Computed values

HSE06@PBE run on Cs2O in R-3m, (11-20)-oriented surface, 6.4-Å-thick slab finished: calculated minimum vertical band gap = 1.874 eV; vs measured: bulk Cs2O (R-3m): smallest direct gap = 2.2 eV (powder, 4.2 K, optical absorption)
HSE06@PBE run on ordered ZnS0.5Se0.5 in P3m1, (11-20)-oriented surface, 7.7-Å-thick slab finished: calculated minimum vertical band gap = 3.566 eV